{"compound": "B2 Be2 Ga6 O20 Sn3", "space_group": "P1̄", "method": "HSE", "calculated band gap [eV]": 4.4}
{"compound": "HgCd3Se4", "space_group": "Pmn21", "method": "HSE", "calculated band gap [eV]": 1.1}
{"compound": "BiSe (bismuth monoselenide)", "space_group": "C2/m", "method": "HSE06+D3", "calculated band gap [eV]": 0.0}
{"compound": "Cs3AsTe3", "space_group": "P213", "method": "HSE", "calculated band gap [eV]": 2.2}
{"compound": "Ca4 F15 H4 O8 Tm9", "space_group": "P2₁/m", "method": "HSE", "remark": "4f levels left out", "calculated band gap [eV]": 5.0}
{"compound": "CsGeH3", "space_group": "R3m", "method": "DD-r²SCANH with spin-orbit coupling", "calculated band gap [eV]": 3.4}
{"compound": "Pb2PoTe", "space_group": "I41/amd", "method": "HSE", "calculated band gap [eV]": 0.9}
{"compound": "MgZn2O3", "space_group": "Cmc21", "method": "G0W0 with spin-orbit coupling", "calculated band gap [eV]": 4.1, "lab value": "MgZn2O3 (alloy, P63mc): band gap = 3.99 eV (film, optical transmission)"}
{"compound": "La4Al4Ge6Si12O13", "space_group": "Immm", "method": "HSE", "calculated band gap [eV]": 1.2}
{"compound": "Al7 O23 P5", "space_group": "P1", "method": "HSE", "calculated band gap [eV]": 6.6}
{"compound": "K2SiC", "space_group": "Fd-3m", "method": "HSE", "calculated band gap [eV]": 2.4}
{"compound": "Hf1 O6 Pb2 Ti1", "space_group": "R3m", "method": "HSE", "calculated band gap [eV]": 3.9}
{"compound": "orthorhombic MgGeN2", "space_group": "Pna21", "method": "HSE", "calculated band gap [eV]": 4.2, "lab value": "MgGeN2 (Pna21): band gap = 4.28 eV (film, optical transmittance)"}
{"compound": "Cr1 Ge2 Hf2 N8 Ta1", "space_group": "P222₁", "method": "HSE", "calculated band gap [eV]": 0.7}
{"compound": "C5 Ga2 Mg2 N10", "space_group": "P1̄", "method": "r²SCANh", "calculated band gap [eV]": 4.0}
{"compound": "Cr1 Cu1 S4 Ti1", "space_group": "P4₁22", "method": "r²SCAN+rVV10", "calculated band gap [eV]": 0.1}
{"compound": "ordered InAs₀.₂₅P₀.₇₅", "space_group": "P6₃mc", "method": "G0W0 with spin-orbit coupling", "calculated band gap [eV]": 1.2}
{"compound": "AsOCl (arsenic oxychloride)", "space_group": "P2₁2₁2₁", "method": "r²SCAN+rVV10", "calculated band gap [eV]": 3.9}
{"compound": "CaTeO₄ (calcium tellurate)", "space_group": "Pbcn", "method": "HSE", "calculated band gap [eV]": 4.3}
{"compound": "Cs₂ZrO₃ (cesium zirconate)", "space_group": "Cmcm", "method": "DD-r²SCANH with spin-orbit coupling", "calculated band gap [eV]": 6.9}
{"compound": "Lu2HfS5", "space_group": "C2/m", "method": "HSE", "calculated band gap [eV]": 2.2}
{"compound": "rhombohedral LaFeO3", "space_group": "R-3c", "method": "HSE", "calculated band gap [eV]": 3.7}
{"compound": "Sb₂Se₅ (antimony pentaselenide)", "space_group": "Ama2", "method": "HSE", "calculated band gap [eV]": 1.3}
{"compound": "Cu1 H6 Li2 Ni1", "space_group": "Fm3̄m", "method": "r²SCAN", "calculated band gap [eV]": 0.0}
{"compound": "Ba2 Hf1 La2 Mg3 Nd2 O18 Ta2", "space_group": "P2₁/c", "method": "HSE", "remark": "4f levels left out", "calculated band gap [eV]": 5.8}
{"compound": "B2 Hf1 Mg1 O6", "space_group": "R3̄", "method": "HSE", "calculated band gap [eV]": 6.8}
{"compound": "Cd2 I1 P1", "space_group": "P2₁2₁2₁", "method": "HSE", "calculated band gap [eV]": 2.2}
{"compound": "In2 Rh1 Zn1", "space_group": "P4₂/mnm", "method": "r²SCAN", "calculated band gap [eV]": 0.0}
{"compound": "Y4Rh3PtBiTe3", "space_group": "R3m", "method": "HSE", "calculated band gap [eV]": 0.4}
{"compound": "B1 Cu1 Te2", "space_group": "I4̄2d", "method": "r²SCAN+rVV10", "calculated band gap [eV]": 1.2}
{"compound": "RbSbTe4", "space_group": "P-1", "method": "HSE", "calculated band gap [eV]": 0.7}
{"compound": "ordered In₀.₂₅Ga₀.₇₅S", "space_group": "P3m1", "method": "HSE", "calculated band gap [eV]": 2.2}